We ran HSEsol on Sc5In2N7 (C2/m, monoclinic) (C2/m-type order, 38% pairs of dissimilar atoms) and found that its theoretical direct gap Eg,dir is 2.202 eV.
We ran MGGAC on C5H11NO2 (P21/c, monoclinic) (pressure: 4 GPa) and found that its theoretical direct gap Eg,dir is 6.840 eV.
When RuFeP4 (P2/m, monoclinic) is calculated with HSE06 (remark: doubtful: the k-points may have missed a band edge, or a crossing of bands), the theoretical direct gap Eg,dir is 1.991 eV.
We ran SCAN0 on KNaBa2Br6 (R3) and found that its theoretical direct gap Eg,dir is 6.679 eV.
When C2H8ZnN2O4Te2 (P21/c) (at 8 GPa) is calculated with HSE06, the theoretical direct gap Eg,dir is 2.875 eV.
When ordered AlP0.5As0.5 (R3m, rhombohedral) ((10-10)-plane biaxial strain: -2.4%) is calculated with evGW0@r2SCAN, the theoretical direct gap Eg,dir is 2.948 eV.
When Sc2Se3 (Pnma) is calculated with mBEEF, the theoretical direct gap Eg,dir is 0.634 eV. In the lab, Sc2Se3 (Fddd) shows a band gap of 2.13 eV.
When MgZrSi2O7 (C2, monoclinic) is calculated with optB86b-vdW, the theoretical direct gap Eg,dir is 4.610 eV.
When α-MoTe2 is calculated with HSE06, the theoretical direct gap Eg,dir is 1.443 eV. In the lab, MoTe2 (P63/mmc) shows a smallest direct gap of 1.06 eV (spectroscopic ellipsometry).
When KNaCdSnS4 (I-4) (+1.5% shear strain between [100] and [001]) is calculated with LAK, the theoretical direct gap Eg,dir is 2.806 eV.
We ran HSE06 on scheelite-type LuVO4 (I41/a, tetragonal) (uniaxial strain ∥ [110]: +3%) and found that its theoretical direct gap Eg,dir is 3.997 eV and its median energy of optical transitions is 8.280 eV. When unstrained LuVO4 (I41/amd) is measured, the band gap is 3.8 eV (single crystal).
We ran N12-SX on In2BP2As (Cm) and found that its theoretical direct gap Eg,dir is 1.051 eV.
When ordered Mg0.4Hg0.4Zn0.2Se (Imm2, orthorhombic) is calculated with HSE06, the theoretical direct gap Eg,dir is 1.607 eV.
We ran DD-r2SCANH on SrMgLa2O5 (Immm) and found that its theoretical direct gap Eg,dir is 5.235 eV.
We ran DSH on SrClI (C2/m, monoclinic) (keeping the CaClI lattice) and found that its theoretical direct gap Eg,dir is 6.310 eV.
When ordered Mg0.125Zn0.875S0.625Se0.375 (P3m1, trigonal) is calculated with HSE06, the theoretical direct gap Eg,dir is 2.700 eV.